DFT results

When Al2PAs in P-4m2 (-2.4% uniaxial strain along [001]) is calculated with r2SCAN, the unit-cell edge length a is 3.972 Å, the unit-cell parameter c is 5.439 Å, the theoretical density is 3.093 g/cc, the ⟨dNN⟩ is 2.394 Å, the min. As–1NN distance is 2.434 Å and the d_max from As to its first coordination shell is 2.434 Å.
We ran LDA (VWN) on PbHfO3 in R3m (-2.25% biaxial strain in the (0001) plane) and found that its calculated minimum direct band gap is 2.973 eV. Experiment gives unstrained PbHfO3 (perovskite, Pbam) a band gap of 3.4 eV (optical measurement).
When PdNi2Ga in P4/mmm (+1.6% biaxial strain in the (110) plane, other dimensions held) is calculated with HSE06 (remark: doubtful: it relaxed to a cell whose proportions differ from the given one's by over 8%; without LO-TO splitting), the highest phonon wavenumber at q = 0 (without LO–TO splitting) is 230 cm^-1.
We ran PBEsol on ScLi2BS4 in I-4 and found that its effective mass of electrons is 1.10 mₑ.
When BiTaO4 in Pnc2 is calculated with PBEsol, the static dielectric constant is 40.7. In the lab, BiTaO4 (phase not stated) shows a static permittivity of 43.5 (ceramic, at microwave frequency).
We ran PBEsol on SnLi4SiS6 in Cm and found that its Hill-averaged shear modulus GH is 14.61 GPa, its Young's modulus (Voigt–Reuss–Hill average) is 38.47 GPa, its VRH Poisson's ratio is 0.317, its polycrystalline longitudinal elastic wave velocity vl is 4.699 km s⁻¹ and its speed of sound (shear waves, polycrystal) is 2.433 km s⁻¹.
When Ga2Pt2LaSr in P-3m1 is calculated with PBEsol, the elastic modulus C33 is 72.75 GPa, the elastic modulus C44 is 23.30 GPa, the ħω_p (directional average) is 4.553 eV, the in-plane Drude plasma frequency is 5.011 eV, the Drude ħω_p (c-axis component) is 3.458 eV and the bulk resistivity × MFP, directional mean is 14.22 10⁻¹⁶ Ω m².
We ran HSE06 on Mg2CdHgTe4 in Pm and found that its calculated band gap is 1.49 eV.
When C15 V2Ta in Fd-3m (-1% uniaxial strain along [110]) is calculated with r2SCAN, the min. optical phonon freq. at Γ (imag. as negative) is 146.6 cm^-1.
We ran HSE03 on Ta4Ti4SiGe3 in Amm2 (-1.2% biaxial strain in the (100) plane) and found that its density of electronic states g(E) within roughly 0.4 eV on either side of the Fermi level is 0.464 states/eV per atom, its strain energy Es is 6.127 meV per atom and its average of the two in-plane principal stresses (tension taken as positive) is -5.034 GPa.
We ran PBEsol on AlBP2 in P-4m2 (+1% biaxial strain in the (001) plane, other dimensions held) and found that its calculated minimum direct band gap is 0.618 eV.
We ran PBEsol on Au3Ba2 in R-3m and found that its average volume per atom is 30.4 Å³ per atom.